Calculated properties

Q: What does r2SCAN meta-GGA give for K2Ti2F4BrCl3 (I4mm)?
A: The spin polarization P close to the Fermi level is 99.56 %, the maximum local spin moment is 0.791 μ_B and the enthalpy of mixing ΔH_mix from the P4/mmm end members KTiF₂Cl₂ and KTiF₂Br₂ is 1.927 meV atom⁻¹.

Task: estimate the r2SCAN meta-GGA result for ZnTe (zinc telluride) (P6₄22) (+0.75% uniaxial strain along [0001]) (remark: without LO-TO splitting).
Answer: highest optical phonon frequency at Γ 188 cm⁻¹
Experimentally, unstrained ZnTe (F-43m) has a highest zone-centre phonon of 176.8 cm⁻¹ (inelastic neutron scattering at room temperature).

Q: What does DFT-LDA give for B2 PdCu?
A: The DOS within ~0.2 eV of EF is 0.992 states/eV per atom and the Fermi velocity averaged over the Fermi surface is 3.095 10⁵ m/s.

Q: What does TM give for Ca₂MgZnGa₄Al₂ (C222)?
A: The DOS within ~0.4 eV of EF is 0.242 states/eV per atom.